First-principles data

Compound, Symmetry, System, measured, Functional, Remark, Result
O'3-NaNiO2, C2/m, -, "ordered moment = 1 μB (monoclinic Jahn-Teller distorted layered structure, powder, for Ni, neutron diffraction)", DFT (r2SCAN), -, maximum local spin moment 0.848 μB
NaInV2O6, No. 15, -, -, PBE+U, -, maximum local spin moment 0.000 μB
Na2CoSnO4, C2/m, -1% biaxial strain in the (001) plane, -, DFT-PBE, -, "maximum local spin moment 2.483 μB; elastic strain energy 1.502 meV per atom; average in-plane normal stress (+ tensile, − compressive) -2.068 GPa"
Mn2OSe, P-4m2, -, -, mBJ, -, maximum local spin moment 4.089 μB
EuSrAsI, No. 160, -, -, DFT (r2SCAN), -, maximum local spin moment 6.555 μB
CuMn2AsSe4, No. 8, -, -, DFT-PBEsol, -, maximum local spin moment 3.889 μB
K2AgFeF6, No. 139, -, -, PBE+U, -, maximum local spin moment 4.390 μB
Ba2ScMn3O8, No. 123, -, -, PBE+U, -, maximum local spin moment 4.120 μB
LiVF3, No. 148, "-4.5% (0001) biaxial strain, out-of-plane dimension fixed", -, revTPSS, -, maximum local spin moment 2.162 μB
gaspéite (NiCO3), -, +2% uniaxial strain parallel to [11-20], "NiCO3 (R-3c): ordered moment = 1.9 μB (for Ni, at 4.5 K, by neutron diffraction, on a powder)", DFT (r2SCAN), -, "maximum local spin moment 1.685 μB; elastic strain energy 2.521 meV per atom; uniaxial stress (+ tensile, − compressive) 4.720 GPa"
ScNi2O4, No. 2, -, -, PBE+U, -, maximum local spin moment 1.140 μB
CoCl2, C2/m, -, "CoCl2 (rhombohedral, R-3m): ordered moment = 3.1 μB (for Co, neutron diffraction)", HSEsol, -, maximum local spin moment 2.679 μB
Cs2Rb3Fe3O6, No. 122, -, -, DFT (r2SCAN), -, maximum local spin moment 3.830 μB
LiMnAs, No. 129, -0.5% equibiaxial strain in (001), "LiMnAs (P4/nmm): ordered moment = 3.72 μB (for Mn, at 1.6 K, by neutron diffraction, on a powder)", rSCAN, -, "maximum local spin moment 4.062 μB; elastic strain energy 0.359 meV per atom; average in-plane normal stress (+ tensile, − compressive) -0.564 GPa"
Mn2SeTe, C222, -, -, DFT-PBE, -, maximum local spin moment 4.429 μB
Gd2LaAu4Al4, No. 71, -, -, PBE+U, -, maximum local spin moment 6.950 μB
MnCl2, No. 12, +2% uniaxial strain parallel to [100], -, vdW-DF-cx, -, "maximum local spin moment 4.572 μB; elastic strain energy 1.321 meV per atom; uniaxial stress (+ tensile, − compressive) 1.020 GPa"
NiO, No. 166, +3% uniaxial strain parallel to [11-20], "unstrained NiO (R-3m): ordered moment = 1.94 μB (for Ni, 2 K, neutron powder diffraction)", LDA+U, -, maximum local spin moment 1.711 μB
NiSnO2Cl2, -, "nanosheet, ε = +1.5% along the shortest lattice translation, zero transverse strain", -, rSCAN, -, maximum local spin moment 1.609 μB
Ni6CrO8, No. 166, -, -, DFT (r2SCAN), -, maximum local spin moment 2.280 μB
Cr2AlNbSe6, No. 146, +1.5% equibiaxial strain in (0001), -, hybrid DFT (HSE06), -, maximum local spin moment 3.056 μB
Ni3Al2, No. 123, +0.75% equibiaxial strain in (001), -, DFT-PBE, doubtful, maximum local spin moment 0.202 μB
Cs2AgTiF6, No. 225, at the lattice parameters of Rb2AgTiF6, -, hybrid DFT (HSE06), -, maximum local spin moment 0.927 μB
SbFeO3, No. 99, -, -, DFT-PBE, not the ground state, maximum local spin moment 4.374 μB